Crystal; Space group; Case; Theory; Result; expt.
LiMn2O4; I41/amd; -; r²SCAN+U; E_f -2.04 eV atom⁻¹; LiMn2O4 (Fd-3m): formation enthalpy -1381 kJ/mol (298 K)
D019 lanthanum trialuminide; -; -; r²SCAN; "elastic shear modulus 41.7 GPa; E-modulus 103 GPa"; -
nitrogen(II) oxide; No. 63; -; r²SCAN+D4; net magnetization 0.00 μB/atom; -
Na5InS4; I222; -; HSE06; calculated bandgap 3.15 eV; -
CaLi; No. 63; -; GGA-PBE; net magnetization 0.00 μB/atom; -
Ni₃Fe₂Ca; No. 191; double counting: fixed, kelvin: 600; PBEsol+DMFT at 600 K with a fixed double counting; smaller of the magnetic-ion shares of the valence and conduction band edge states in DMFT, taken as 0 when no gap exists or a wide band sets it 0.0 %; -
MnAgCl₃; No. 161; -; r²SCAN; net magnetization 0.00 μB/atom; -
Cu₂NaP; No. 63; -; r²SCAN, with faces that PET-OMat relaxed and DFT didn't; E_f of a 5 nm particle (ML-relaxed slabs, no DFT relaxation) -0.226 eV atom⁻¹; -
vanadium(III) oxyfluoride; No. 31; -; r²SCAN+U; E_f -2.85 eV atom⁻¹; -
RbLi3TiS4; P-43m; -; r²SCANh; "calculated smallest direct band-gap energy E_g,dir 4.09 eV; crystal density 1.96 g/cc; ΔE vs. competing phases 30 meV per atom"; -
BiLu₂O₄Br; No. 38; -; r²SCANh; calculated bandgap 3.07 eV; -
As2Te9Cl4; C2; -; r²SCAN+D4; calculated bandgap 1.05 eV; -
Al₂Ca₃Si₂B₁₂; No. 139; -; r²SCAN; volume per atom 12.2 A^3/atom; -
SnSe; P-3m1; no spin; GGA-PBE; E_f -0.39 eV atom⁻¹; SnSe (Pnma): formation enthalpy -91 kJ/mol (298 K, thermochemical tables)
BiRbF₄; No. 164; -; HSE06; "calculated smallest direct band-gap energy E_g,dir 6.16 eV; crystal density 5.50 g/cc; ΔE vs. competing phases 20 meV per atom"; BiRbF4 (Fm-3m): density 6.3 g/cm³
TlAsS₂; No. 166; -; GGA-PBE; volume per atom 23.4 A^3/atom; TlAsS2 (P21/c): volume 25.65 Å³/atom (diffraction)
LuSr₂SbO₆; No. 87; -; r²SCANh; calculated bandgap 5.48 eV; -
ThCrH8; Amm2; -; r²SCAN; "ΔE vs. competing phases 49 meV per atom; Fermi-level density of states 0.05 per eV per atom"; -
Cs2PtI6; Fm-3m; element: Cs; a learned potential, harmonic, on a structure that the potential relaxed and DFT didn't; "lowest Γ-point optical phonon frequency from a machine-learned potential (negative if imaginary) 30 cm^-1; highest zone-centre mode wavenumber from an ML force field neglecting LO/TO splitting 190 cm^-1; lowest phonon frequency at cell-doubling wavevectors from a machine-learning potential (negative if imaginary) 21 cm^-1; MLIP minimum phonon frequency ω_min (negative if imaginary, otherwise 0) 0 cm^-1; maximum phonon frequency (machine-learning potential) 191 cm^-1; first moment of the normalised phonon DOS from a machine-learned potential 82 cm^-1"; highest zone-centre phonon 180 cm⁻¹ (powder, far-infrared ATR-FTIR)
HfGeTe₄; No. 36; -; GGA-PBE; E_f -0.46 eV atom⁻¹; -
ScMnKSe₃; No. 63; -; r²SCAN+rVV10; "crystal density 4.13 g/cc; ΔE vs. competing phases 16 meV per atom; cohesive energy 4.34 eV atom⁻¹"; -
MgTm₄S₇; No. 8; -; r²SCAN; volume per atom 21.2 A^3/atom; -
HgZnTe2; I-42d; -; PBEsol, at 300 K with vibrations; PBEsol volume at 300 K including vibrational effects 31.16 A^3/atom; -
C₆N₄Cl₁₀; No. 2; -; r²SCAN+rVV10; E_f 0.08 eV atom⁻¹; -